Computed values

- rhombohedral CaBi2GeO6 (#146): r2SCAN meta-GGA onset of strong absorption (10 per μm) 3.629 eV, reflectance at 589 nm 17.61 %, refractive index at 589 nm 2.446, extinction coefficient at 589 nm 0.000, refractive index at 193 nm 1.997, extinction coefficient at 193 nm 1.678
- Fe2Co2Pd4As3P (Fmm2): HSE06 hybrid DFT volume 13.2 Å³ per atom
- monoclinic PbHg2SeTe2 (#8): r2SCANh computed smallest direct gap 1.291 eV
- NiAu (Pm-3m): WC volume 13.8 Å³ per atom
- orthorhombic Pb2MgGeS4 (#25): DFT (PBEsol) formation energy -0.66 eV per atom
- tetragonal magnesium ruthenium oxide MgRuO4 (#88): SevenNet-0 (machine-learned potential) lowest optical phonon at the zone centre (negative if imaginary) -93.08 cm⁻¹
- TaSn3SSe7 (P3m1), +0.5% biaxial strain in the (0001) plane: r2SCAN+D3(BJ) volume 25.0 Å³ per atom
- hexagonal vanadium aluminum carbide V5AlC2 (#187): MVS computed band gap 0.00 eV
- cubic CmPt2 (#227), -1% uniaxial strain along [111]: HSE06 hybrid DFT magnetic moment 2.36 μB per atom
- monoclinic ordered Ta0.2Nb0.8Ru (#10), +2.4% uniaxial strain along [001]: revTPSS density of states within about 0.2 eV of the Fermi level 0.670 states/eV per atom
- cubic intermetallic Ti2MoCu (#225): PET-OMat-S (machine-learned potential) formation energy -0.12 eV per atom
- rhombohedral intermetallic NbMo6 (#166), +2.4% biaxial strain in the (0001) plane: DFT (PBEsol) volume 16.0 Å³ per atom
- A15 Cr3Pt: DFT-LDA volume 12.0 Å³ per atom; vs lab value: volume 13.03 Å³/atom (diffraction)
- cubic strontium nickel oxide Sr3NiO4 (#221), on the lattice of Sr3PbO4: DFT (PBEsol) largest spin moment on one atom 1.509 μB
- tetragonal intermetallic CaPdCuGa2 (#119), at 7.5 GPa: vdW-DF3-opt1 density of states within about 0.2 eV of the Fermi level 0.499 states/eV per atom
- BrI (Cmcm), started as Cmc21: r2SCAN+D3(BJ) volume 37.4 Å³ per atom
- orthorhombic intermetallic Mn3Cu2Mg3 (#71): r2SCAN meta-GGA density of states within about 0.2 eV of the Fermi level 0.484 states/eV per atom, spin polarisation near the Fermi level -42.50 %, largest spin moment on one atom 4.016 μB
- trigonal ordered WS0.5Se1.25Te0.25 (#156): GFN1-xTB (tight binding) bulk modulus 63 GPa
- rhombohedral titanium niobium molybdenum oxide TiNbMo2O6 (#146), at 2.5 GPa: r2SCAN meta-GGA lattice constant a 4.960 Å, lattice constant c 15.44 Å, density 6.491 g/cm³, mean distance to the nearest neighbour 2.021 Å, shortest distance from Ti to its first shell of neighbours 1.950 Å, longest distance from Ti to its first shell of neighbours 2.079 Å
- LaYO3 (P-6m2), +0.8% biaxial strain in the (0001) plane: r2SCAN meta-GGA computed band gap 2.25 eV
- orthorhombic tungsten diarsenide (WAs2) (#36): r2SCAN meta-GGA density of states within about 0.2 eV of the Fermi level 0.180 states/eV per atom
- chalcopyrite copper gallium ditelluride (#122), +1% uniaxial strain along [110], other dimensions held: HSE06 hybrid DFT computed band gap 1.28 eV; vs lab value: unstrained CuGaTe2 (chalcopyrite, I-42d): band gap 1.24 eV (direct)
- rhombohedral intermetallic Zr2VFe3 (#166), spins parallel: BLYP density of states within about 0.2 eV of the Fermi level 0.972 states/eV per atom, spin polarisation near the Fermi level -23.30 %, largest spin moment on one atom 0.884 μB
- triclinic scandium thiophosphate (ScPS4) (#2), -2.25% biaxial strain in the (001) plane, other dimensions held: DFT-LDA hole mass (harmonic mean over directions) 1.116 m_e
- orthorhombic intermetallic TaCoNi2 (#38), +3% biaxial strain in the (001) plane, other dimensions held: DFT (PBEsol) reflectance at 589 nm 63.13 %, refractive index at 589 nm 4.640, extinction coefficient at 589 nm 4.304, refractive index at 193 nm 1.077, extinction coefficient at 193 nm 2.347
- tetragonal cesium magnesium tin telluride Cs2MgSnTe4 (#121): DFT (PBEsol) elastic Debye temperature 131.3 K
- tetragonal intermetallic Y2W (#139), at 2 GPa: SevenNet-0 (machine-learned potential) lowest optical phonon at the zone centre (negative if imaginary) 71.98 cm⁻¹
- trigonal Pd3WSSe4 (#156): PET-MAD-S 1.6 (machine-learned potential) (remark: doubtful: it includes the strain energy of another functional's geometry) formation energy 0.02 eV per atom
- orthorhombic ZrSi2O6 (#21), at 5 GPa: PET-OMat-S (machine-learned potential) volume 16.6 Å³ per atom
- γ-tungstia: r2SCAN+SOC (remark: doubtful) hole mass (harmonic mean over directions) 1.777 m_e
- cubic lithium germanide Li3Ge (#225): r2SCAN meta-GGA volume 14.9 Å³ per atom
- corundum-type Mg4Ta2O9, +1% biaxial strain in the (11-20) plane: HSEsol computed band gap 5.84 eV